Na3LiMo2O8·6H2O (R3c): theory against experiment

### Volume
| source | value | notes |
|---|---|---|
| lab | 10.72 Å³/atom | diffraction |
| DFT-r2SCAN | 10.46 Å³/atom | calculated |